First-principles data

r²SCAN predicts that orthorhombic Ta5Mo (space group Cmmm) has a DOS within ~0.4 eV of EF of 1.115 states/eV per atom.
GAM predicts that a Sn-for-Al substitution (SnAl) in Zr3AlC2 MAX phase (space group P6_3/mmc) (1 out of 6) has a DOS within ~0.4 eV of EF of 0.283 states/eV per atom.
LDA predicts that tetragonal Co2B (space group I4/mcm) has a DOS within ~0.4 eV of EF of 1.114 states/eV per atom, a spin polarisation near the Fermi level of -45.29 % and a largest local spin magnetic moment μ_spin of 0.882 Bohr magnetons. Experimentally, it has an ordered moment of 0.76 μB (tetragonal I4/mcm, for Co, magnetization).
WC gives tetragonal CoNi2Si3 (space group P4/mmm) a DOS within ~0.4 eV of EF of 0.460 states/eV per atom.
OFR2 gives a Ta-for-Nb substitution (TaNb) in monoclinic TiNbWAl9 (space group Cm) (1 out of 5) a DOS within ~0.4 eV of EF of 0.255 states/eV per atom.
r²SCAN+SOC gives a Cd-for-Cu substitution (CdCu) in hexagonal BaCuBi (space group P-6m2) (1 out of 8) a DOS within ~0.4 eV of EF of 0.361 states/eV per atom.
r²SCAN+rVV10 predicts that an In-for-Si substitution (InSi) (4-fold site) in orthorhombic La2Pt4AlSi3 (space group C222) (1 out of 9) has a DOS within ~0.4 eV of EF of 0.502 states/eV per atom.
r²SCAN gives orthorhombic Hf6VZn5 (space group Cmmm) a DOS within ~0.4 eV of EF of 0.607 states/eV per atom, a spin polarisation near the Fermi level of -22.55 % and a largest local spin magnetic moment μ_spin of 2.078 Bohr magnetons.
HSE gives a neutral Te-on-Y antisite (TeY) (5-fold site) in rhombohedral Y8CTe3S3 (space group R-3m) (supercell of 30 atoms) a DOS within ~0.4 eV of EF of 0.346 states/eV per atom.
SG4 predicts that a Se-for-P substitution (SeP) (site 1 of 2) in monoclinic La5P4S (space group C2/m) (1 out of 12) has a DOS within ~0.4 eV of EF of 0.283 states/eV per atom.
HSE predicts that the neutral W vacancy (VW) (next to 4 Ta and 4 W) in trigonal ordered Ta0.5Nb0.5W1.75Mo0.25 (space group P3m1) (supercell of 36 atoms) has a DOS within ~0.4 eV of EF of 0.463 states/eV per atom.
SG4 predicts that a S-for-N substitution (SN) (next to 3 Mo and 3 Ru) in trigonal TiMo2RuN4 (space group P-3m1) (1 out of 16) has a DOS within ~0.4 eV of EF of 0.615 states/eV per atom.